DFT results

Task: estimate the MACE-MPA-0 (machine-learned potential) result for monoclinic HgBeZn2S2Se2 (space group P2).
Answer: formation energy -0.61 eV/atom

Q: What does r2SCAN give for In3GaAlSb5 (space group Cm)?
A: The mean electron effective mass is 0.03 m_e.

Task: estimate the PBEsol result for Ti4Ru3In (space group P4/mmm).
Answer: elastic constant C33 272.4 GPa, elastic constant C44 88.14 GPa, Poisson's ratio (Hill average) 0.313, longitudinal speed of sound in a polycrystal 6.041 km/s, transverse speed of sound in a polycrystal 3.151 km/s and elastic Debye temperature 424.6 K

Q: What does r2SCAN give for hexagonal LiIBr2 (space group P6_3/mmc) (uniaxial strain ε = -2% along [1-100]) (remark: without LO-TO splitting)?
A: The highest zone-center phonon frequency is 262 cm-1.

Task: estimate the PET-MAD-S 1.6 (machine-learned potential) result for c-BN.
Answer: volume 5.9 Å³/atom
In the lab, it shows a volume of 5.91 Å³/atom (diffraction).

Q: What does PBEsol+DMFT give for tetragonal Ca2Ni (space group I4/mcm)?
A: The largest lasting moment of a d shell in the paramagnet is 0.026 μB, the largest instantaneous moment of a d shell is 0.850 μB and the mass enhancement of the quasiparticles is 1.070.

Task: estimate the SevenNet-0+D3(BJ) (machine-learned potential) result for NaCdI3 (space group C2/m) (on the lattice of AgCdI3).
Answer: lowest optical phonon at the zone centre (negative if imaginary) -41.33 cm⁻¹

Q: What does BEEF-vdW give for tetragonal Ta2V2Si4SbP3 (space group I4mm)?
A: The formation energy is -0.38 eV/atom.